First-principles data

Bi₃SbTe₆, isolated sheet, +3% biaxial strain in its plane
functional: HSE06 hybrid DFT
computed electronic band gap: 1.0 eV

NiSe (Fm-3m), at 3 GPa
functional: DFT (PBEsol)
computed electronic band gap: 0.0 eV

Ba2HgZnO4 (P4/mmm), -2% biaxial strain in the (001) plane
functional: HSEsol
computed electronic band gap: 0.3 eV

Al₂GaSb₃ (Imm2)
functional: HSE06@PBE
computed electronic band gap: 1.3 eV

elemental iron (Fe) (I4/mmm), +1% biaxial strain in the (001) plane
functional: vdW-DF-C09
computed electronic band gap: 0.0 eV
expt.: unstrained Fe (Im-3m): band gap = 0 eV (a metal, no gap)

Eu₃FeO (Pm3̄m)
functional: WC
computed electronic band gap: 0.0 eV

BrF₂NY₂ (P6̄m2), at 4.5 GPa
functional: HSE06@PBE
computed electronic band gap: 4.0 eV

TiMoS3 (P21/m), -0.75% biaxial strain in the (001) plane
functional: DFT (PBEsol)
computed electronic band gap: 0.0 eV

cubic caesium lead bromide
functional: PBEsol0
computed electronic band gap: 3.0 eV

SrCu2O3 (Cmmm), -1.2% biaxial strain in the (010) plane
functional: DFT (PBEsol)
computed electronic band gap: 0.0 eV

AgBiClN (R3m)
functional: HSE06@PBE
computed electronic band gap: 1.4 eV

IrO₄Ti (I4̄m2), +1% uniaxial strain along [110]
functional: SCAN
computed electronic band gap: 0.0 eV

Sr4SiIBr3 (P-43m)
functional: PBE0@PBE
computed electronic band gap: 1.3 eV

lanthanum oxyselenide (La₂O₂Se) (P3̄m1)
functional: HSE06@PBE
computed electronic band gap: 3.7 eV

La2O3 (P-3m1)
functional: GW (G₀W₀@PBE)
computed electronic band gap: 5.3 eV
expt.: band gap = 5.4 eV

CoFe₆Pt (P4/mmm), +0.8% biaxial strain in the (100) plane
functional: DFT (PBEsol)
computed electronic band gap: 0.0 eV

Lu₂MgO₄ (I4/mmm), at 6 GPa
functional: DFT (PBEsol)
computed electronic band gap: 3.4 eV

AgBiPCl (Pmn21), -0.75% uniaxial strain along [100]
functional: PBE+D3(BJ)
computed electronic band gap: 0.6 eV

As2S3, sheet
functional: HSE06@PBE
computed electronic band gap: 3.1 eV

ordered Ge₀.₅Si₀.₅O₂ (Cmmm), +3% shear strain between [001] and [010]
functional: HSE06@PBE
computed electronic band gap: 4.6 eV

Ag₂NiPtRu₄ (P4/mmm)
functional: DFT (PBE)
computed electronic band gap: 0.0 eV

rubidium hexafluoroarsenate(V) (RbAsF₆) (R3̄), -2.4% uniaxial strain along [0001]
functional: DFT (PBE)
computed electronic band gap: 5.1 eV

Rb2CuSbCl6 (P-3m1)
functional: HSE06+D3(BJ)
computed electronic band gap: 3.5 eV

Nb₂O₈TiW (Cm), at 6 GPa
functional: r2SCAN meta-GGA
computed electronic band gap: 0.0 eV

ordered Sb₂Se₁.₅Te₁.₅ (P1̄), +1% biaxial strain in the (001) plane
functional: r²SCAN+rVV10
computed electronic band gap: 0.0 eV
expt.: unstrained Sb2Se1.5Te1.5 (alloy): optical gap = 0.09 eV (optical properties)

CdMoO₆Si (P312), +3.6% uniaxial strain along [1-100]
functional: DFT (PBEsol)
computed electronic band gap: 1.7 eV

zincblende Si₀.₅Sn₀.₅
functional: HSE06 hybrid DFT
computed electronic band gap: 1.0 eV

Cu₂GaO₄Sc (C2/m), on the lattice of ScCu2AlO4
functional: r2SCAN meta-GGA
computed electronic band gap: 1.8 eV

H₂MnO₂, isolated sheet, -1% biaxial strain in its plane
functional: HSE06 hybrid DFT
computed electronic band gap: 1.7 eV

AsCaO₆V (Cm), -0.5% biaxial strain in the (001) plane
functional: HSE06 hybrid DFT
computed electronic band gap: 3.9 eV

silver chromium disulfide (AgCrS₂) (R3m), -1.5% uniaxial strain along [1-100]
functional: DFT (PBEsol)
computed electronic band gap: 0.4 eV

rutile GeO2 (P42/mnm), -4.5% uniaxial strain along [001]
functional: GLLB-SC
computed electronic band gap: 3.8 eV
expt.: unstrained GeO2 (rutile, P42/mnm): band gap = 4.68 eV